{"formula": "MgLuCu₃Ag", "sg": "R3m, #160", "xc": "r2SCAN", "atomic volume [Å³ per atom]": 16}
{"formula": "V2Ru3", "sg": "I4/mmm", "xc": "PET-OMat-S (machine-learned potential)", "atomic volume [Å³ per atom]": 14}
{"formula": "InAl3P4", "sg": "Amm2", "case": "at 3 GPa", "xc": "PET-MAD-S 1.6+D3(BJ) (machine-learned potential)", "atomic volume [Å³ per atom]": 21}
{"formula": "SrCa₃Hg₂Ge₂", "sg": "P-4m2, #115", "xc": "HSE06", "atomic volume [Å³ per atom]": 27}
{"formula": "BaSr₃Pd₄Ag₂", "sg": "C2, #5", "xc": "r2SCAN", "atomic volume [Å³ per atom]": 25}
{"formula": "ZrSi2", "sg": "Cmcm", "case": "at 9 GPa", "xc": "MS-PBEl", "atomic volume [Å³ per atom]": 16, "experimental value": "ZrSi2 (Cmcm) at ambient pressure: volume 16.71 Å³/atom (diffraction)"}
{"formula": "BiPTe2IBr", "sg": "Pm", "xc": "PET-OMat-S+D3(BJ) (machine-learned potential)", "atomic volume [Å³ per atom]": 32}
{"formula": "Y2Ni8SnGe", "sg": "Immm", "xc": "HSE06", "atomic volume [Å³ per atom]": 14}
{"formula": "NaICl₂", "sg": "C2/c, #15", "case": "+1% (001) biaxial strain", "xc": "MS-B86bl", "atomic volume [Å³ per atom]": 36}
{"formula": "TiTa₃C₂P₂", "sg": "P3m1, #156", "xc": "WC", "atomic volume [Å³ per atom]": 13}
{"formula": "Rb₂SnGeSbBi", "sg": "Cm, #8", "xc": "PET-OMat-S+D3(BJ) (machine-learned potential)", "atomic volume [Å³ per atom]": 37}
{"formula": "SrAg5", "sg": "P6/mmm", "case": "+3% biaxial strain in the (11-20) plane", "xc": "SCAN+rVV10", "atomic volume [Å³ per atom]": 22, "experimental value": "unstrained SrAg5 (P6/mmm): volume 21.47 Å³/atom (diffraction)"}
{"formula": "V3Al", "sg": "Pm-3n", "xc": "PBEsol", "atomic volume [Å³ per atom]": 13}
{"formula": "Mg₄LaAl₃", "sg": "P4/mmm, #123", "xc": "PET-MAD-S 1.6 (machine-learned potential)", "atomic volume [Å³ per atom]": 24}
{"formula": "HfFeIrZn", "sg": "F-43m", "xc": "LDA", "atomic volume [Å³ per atom]": 14}
{"formula": "Ag2CO3", "sg": "P21/m", "case": "at 5 GPa", "xc": "MACE-MPA-0 (machine-learned potential)", "atomic volume [Å³ per atom]": 12, "experimental value": "Ag2CO3 (P21/m) at ambient pressure: volume 12.57 Å³/atom (diffraction)"}